With r²SCAN+U, we obtain for monoclinic Mn2F5 in No. 7 a calculated band gap of 1.1 eV.

With DFT (r2SCAN), we obtain for orthorhombic Co3TeSe2 in No. 59 a calculated band gap of 0.0 eV.

With DFT (r2SCAN), we obtain for orthorhombic Li2VH4 in No. 55 a calculated band gap of 1.4 eV.

Calculations on rhombohedral SrEuSe2 in No. 166 with r²SCAN+rVV10 yield a calculated band gap of 0.0 eV.

Calculations on Cu2S in P43212 with hybrid DFT (HSE06) yield a calculated band gap of 1.8 eV. Experiment gives Cu2S (phase not stated) a band gap of 1.2 eV (0 K).

Calculations on cubic Ag2TcCl6 in No. 225 with r²SCAN+rVV10 yield a calculated band gap of 1.4 eV.

Calculations on half-Heusler titanium nickel tin in No. 216 with hybrid DFT (HSE06) yield a calculated band gap of 0.6 eV.

Calculations on rhombohedral EuTa2W2C5 in No. 166 with DFT (r2SCAN) yield a calculated band gap of 0.0 eV.

Calculations on Li3VS4 in Pmn21 with DFT (r2SCAN) yield a calculated band gap of 2.0 eV.

With HSEsol, we obtain for monoclinic Fr2TlScCl6 in No. 4 a calculated band gap of 5.1 eV.

With DD-RSH-CAM with spin-orbit coupling, we obtain for monoclinic Na5GaGe2 in No. 11 a calculated band gap of 0.5 eV.

With hybrid DFT (HSE06), we obtain for POBr3 in Pnma a calculated band gap of 4.4 eV.

Calculations on tetragonal lithium scandate in No. 141 with hybrid DFT (HSE06) yield a calculated band gap of 5.7 eV.

With r²SCAN+rVV10, we obtain for monoclinic BeSe2O5 in No. 5 a calculated band gap of 4.3 eV.

With r²SCAN+rVV10, we obtain for orthorhombic CsPaS3 in No. 63 a calculated band gap of 1.8 eV.

With hybrid DFT (HSE06), we obtain for calcite-type gallium borate in No. 167 a calculated band gap of 6.4 eV.

With hybrid DFT (HSE06), we obtain for orthorhombic sodium magnesium fluoride in No. 63 a calculated band gap of 9.2 eV.

Calculations on orthorhombic Ra2HgBi2 in No. 72 with r²SCAN+rVV10 yield a calculated band gap of 0.1 eV.

With r²SCAN+rVV10, we obtain for tetragonal TcSBr in No. 119 a calculated band gap of 0.0 eV.

Calculations on Li5Fe2N4 in I222 with DFT-PBE yield a calculated band gap of 0.1 eV.

With GW (G0W0 from HSE06), we obtain for tetragonal barium imide in No. 107 a calculated band gap of 3.5 eV.

Calculations on Cs2PdBr4Cl2 in I4/mmm with hybrid DFT (HSE06) yield a calculated band gap of 1.4 eV.

Calculations on Li4LaBr5 in R3m with HSEsol yield a calculated band gap of 0.0 eV.

Calculations on ZnMnSe2 in P3m1 with DFT (r2SCAN) yield a calculated band gap of 1.9 eV.

Calculations on monoclinic Sr3Ni2O6 in No. 12 with r²SCAN+U yield a calculated band gap of 0.0 eV.

With DFT (r2SCAN), we obtain for tetragonal RbLiCu2S3 in No. 131 a calculated band gap of 0.0 eV.

With hybrid DFT (HSE06), we obtain for monoclinic Rb2NaLuBr6 in No. 14 a calculated band gap of 5.6 eV.

Calculations on tetragonal Fr5Pb2F9 in No. 139 with hybrid DFT (HSE06) yield a calculated band gap of 3.4 eV.

Calculations on tetragonal TaNb4MoPt2 in No. 115 with r²SCAN+rVV10 yield a calculated band gap of 0.0 eV.

Calculations on zabuyelite (lithium carbonate) with DFT (r2SCAN) yield a calculated band gap of 5.8 eV. Experiment gives it an optical gap of 7.5 eV (roughly, between 7.1 and 7.6 eV by the onset's assumed shape, at 295 K, by reflection electron energy loss spectroscopy).

Calculations on trigonal Li2UN2 in No. 164 with DFT (r2SCAN) yield a calculated band gap of 0.0 eV.

With DFT (r2SCAN), we obtain for tetragonal LiNiFe2O4 in No. 119 a calculated band gap of 0.0 eV.